{"formula": "AlCu2Ni", "sg": "I4/mmm", "case": "(100) surface plane, 5.3 Å film", "xc": "r2SCAN meta-GGA", "vacuum work function [eV]": 4.57}
{"formula": "Hf2Ta3Nb3C8", "sg": "C2/m", "case": "N substituting for C (next to 1 Hf, 2 Nb and 3 Ta), 12.5% N", "xc": "HSE12", "DOS within ~0.4 eV of E_F [states/eV per atom]": 0.218}
{"formula": "CrNbNi14", "sg": "P4/mmm", "case": "neutral Ni-site vacancy (site 3 of 5), 32-atom cell, from the pure elements", "xc": "r2SCAN meta-GGA", "remark": "doubtful", "E_f [eV]": 1.76}
{"formula": "Ru5Si3", "sg": "Pbam", "case": "Sn dopant on a Ru site (next to 8 Ru and 6 Si), 1 in 20", "xc": "MS-PBEl", "DOS within ~0.4 eV of E_F [states/eV per atom]": 0.555}
{"formula": "Cu2LaSb2Sr", "sg": "P-3m1", "case": "(11-20) surface plane, 6.6 Å film", "xc": "SG4", "vacuum work function [eV]": 3.24}
{"formula": "CaGa6Pd4", "sg": "P-6m2", "case": "Au dopant on a Pd site (9-fold site), 1 in 12", "xc": "r2SCAN meta-GGA", "DOS within ~0.4 eV of E_F [states/eV per atom]": 0.329}
{"formula": "AlCuGa2Sr", "sg": "I-4m2", "case": "(100) surface plane, 8.4 Å film", "xc": "DFT (PBEsol)", "vacuum work function [eV]": 3.78}
{"formula": "Ba2F5", "sg": "Ibam", "case": "Se dopant on a F site (site 2 of 3), 1 in 20", "xc": "r²SCAN+SOC", "remark": "doubtful: the average over energy may be far from the value at the Fermi level itself, and can even change the other way", "DOS within ~0.4 eV of E_F [states/eV per atom]": 0.101}
{"formula": "TiVO3", "sg": "P1", "case": "Hf substituting for Ti (site 3 of 4), 1 in 8", "xc": "WC", "remark": "not the ground state; doubtful: it includes the strain energy of another functional's geometry", "substitution energy E_sub [eV]": -0.27}
{"formula": "cadmium chromium sulfide", "sg": "I4_1/amd", "expt.": "CdCr2S4 (normal cubic spinel, Fd-3m): ordered moment 3 μB (single crystal, for Cr, 2 K, SQUID magnetometry)", "xc": "DFT-LDA", "maximum spin magnetic moment on a single atom [μ_B]": 3.252}
{"formula": "Au4AlP10", "sg": "R3m", "xc": "r2SCAN meta-GGA", "lattice parameter a [Å]": 7.293, "cell parameter along the c axis [Å]": 18.28}
{"formula": "MgHfPt2Sb2", "sg": "I-42d", "case": "(110) surface, 8.9 Å film", "xc": "r2SCAN meta-GGA", "calculated VBM–CBM gap [eV]": 0.00}
{"formula": "InNOZn", "sg": "Pca2_1", "case": "neutral In-site vacancy, 32-atom cell", "xc": "r2SCAN meta-GGA", "average displacement of first-nearest-neighbor atoms away from the defect site [Å]": 0.221, "maximum change in position of a host atom [Å]": 0.269}
{"formula": "AgCl6Rb2Rh", "sg": "P-3m1", "xc": "r2SCAN meta-GGA", "volume per atom [A^3/atom]": 28.2}
{"formula": "copper aluminate", "sg": "Fd-3m", "xc": "TASK", "DOS within ~0.4 eV of E_F [states/eV per atom]": 0.430, "spin polarization near E_F [%]": -98.09, "maximum spin magnetic moment on a single atom [μ_B]": 0.677}
{"formula": "Mn2Ni4Zn3", "sg": "C2/m", "case": "(001) surface plane, 7.4 Å film", "xc": "MACE-MPA-0 (machine-learned potential)", "γ_surf [J m⁻²]": 1.41}
{"formula": "AgCa2Cu2", "sg": "C2/c", "case": "(010) surface plane, 8.4 Å film", "xc": "DFT (PBEsol)", "DOS within ~0.2 eV of E_F [states/eV per atom]": 0.521}
{"formula": "Al3Pt", "sg": "Cmcm", "case": "neutral Al-site vacancy (12-fold site), 32-atom cell", "xc": "MS-B86bl", "DOS within ~0.4 eV of E_F [states/eV per atom]": 0.305}
{"formula": "Sb2Se2Te", "sg": "R-3m", "case": "S substituting for Se, 1 in 14", "xc": "HSE06+D3(BJ)", "calculated width of the largest electronic gap close to E_F [eV]": 0.770, "calculated E_gap (HOMO-LUMO) [eV]": 0.770}
{"formula": "AgSCO3F3", "sg": "R-3", "case": "sheet, 2 layers", "xc": "rev-vdW-DF2", "EA [eV]": 4.22}
{"formula": "Y2Sc5InN8", "sg": "C2/m", "case": "neutral Sc vacancy (site 3 of 3), 32-atom cell, from the pure elements", "xc": "MACE-MPA-0 (machine-learned potential)", "E_f [eV]": 7.25}
{"formula": "HfMgNi", "sg": "P-62m", "xc": "HSE06 hybrid DFT", "volume per atom [A^3/atom]": 16.9}
{"formula": "La2ScZn", "sg": "P4mm", "case": "(110) surface plane, 10.0 Å film", "xc": "SevenNet-l3i5 (machine-learned potential)", "γ_surf [J m⁻²]": 0.57}
{"formula": "BrCl2LiMg", "sg": "P2_1/m", "xc": "HISS+SOC", "m_e* [m0]": 0.37}